First-principles data

formula & symmetry & system & theory & result & measured \\
\hline
ordered Cd0.5Hg0.5S0.25Te0.75 & Cm & As substituting for Te (As_Te) (site 1 of 3), 16.7% As & r²SCAN & cell length a 15.01 angstrom; b 4.448 angstrom; c-axis length 7.714 angstrom; mean dopant-site bond length (CN = 4) 2.585 angstrom; relative change in volume per atom -3.373 % & - \\
SrPt2CuSi2 & P-3m1 & As substituting for Si, 1 in 8 & r²SCAN & cell length a 4.169 angstrom; c-axis length 7.284 angstrom; mean dopant-site bond length (CN = 7) 2.758 angstrom; relative change in volume per atom 0.553 % & - \\
hexagonal GaTe & P63/mmc & Co substituting for Ga, 1 in 16 & r2SCAN+D3(BJ) & cell length a 4.081 angstrom; c-axis length 16.70 angstrom; mean dopant-site bond length (CN = 4) 2.496 angstrom; relative change in volume per atom -1.165 % & - \\
B2Ir3Lu & P6/mmm & - & r²SCAN & cell length a 5.431 angstrom; c-axis length 3.091 angstrom & - \\
Au7Zn & Fm-3m & Al substituting for Zn, 1 in 4 & r²SCAN & cell length a 8.185 angstrom; mean dopant-site bond length (CN = 12) 2.885 angstrom; relative change in volume per atom -0.043 % & - \\
MgInBr3 & Pnma & - & r²SCAN & cell length a 9.635 angstrom; b 3.955 angstrom; c-axis length 15.50 angstrom & a = 9.44, b = 3.954, c = 15.374 Å (diffraction, on the paper's own axes) \\
CrVO4-type InO4P & - & Pb substituting for In (Pb_In), 1 in 8 & r²SCAN & cell length a 5.356 angstrom; b 8.079 angstrom; c-axis length 6.882 angstrom; mean dopant-site bond length (CN = 6) 2.337 angstrom; relative change in volume per atom 2.064 % & - \\
Al10CoCuW4 & Pmmm & Ge substituting for Al (Ge_Al) (next to 6 Al, 1 Co, 1 Cu and 4 W), 5% Ge & PBEsol & cell length a 3.744 angstrom; b 7.499 angstrom; c-axis length 8.177 angstrom; mean dopant-site bond length (CN = 12) 2.750 angstrom; relative change in volume per atom -0.048 % & - \\
IrP2 & P21/c & Ru substituting for Ir, 1 in 12 & r²SCAN & cell length a 5.760 angstrom; b 5.809 angstrom; c-axis length 5.866 angstrom; mean dopant-site bond length (CN = 6) 2.353 angstrom; relative change in volume per atom -0.104 % & - \\
A-La2O3 & - & Se substituting for O (Se_O) (6-fold site), 1 in 18 & HSE06 & cell length a 3.953 angstrom; c-axis length 6.320 angstrom; mean dopant-site bond length (CN = 6) 2.952 angstrom; relative change in volume per atom 4.756 % & - \\
AsCuIn2Se2 & I-4m2 & Br substituting for Se (Br_Se), 1 in 10 & r²SCAN & cell length a 4.256 angstrom; c-axis length 17.58 angstrom; mean dopant-site bond length (CN = 4) 2.911 angstrom; relative change in volume per atom 2.485 % & - \\
Mg2ZrRh & F-43m & - & r²SCAN & cell length a 6.609 angstrom & - \\
Ag2Sr3 & R-3 & - & r²SCAN & cell length a 10.01 angstrom; c-axis length 18.58 angstrom & a = 9.962, c = 18.61 Å (diffraction) \\
MgPPt5 & P4/mmm & C substituting for P (C_P), 1 in 4 & r²SCAN & cell length a 3.899 angstrom; c-axis length 6.960 angstrom; mean dopant-site bond length (CN = 8) 2.440 angstrom; relative change in volume per atom -0.588 % & - \\
Bi2Pb2Se5 & P-3m1 & In substituting for Pb (In_Pb), 1 in 8 & r2SCAN+rVV10 & cell length a 4.222 angstrom; c-axis length 16.79 angstrom; mean dopant-site bond length (CN = 6) 2.934 angstrom; relative change in volume per atom -0.745 % & - \\
Zn6SSe5 & Pmm2 & - & HSE06 & cell length a 4.000 angstrom; b 12.00 angstrom; c-axis length 5.648 angstrom & - \\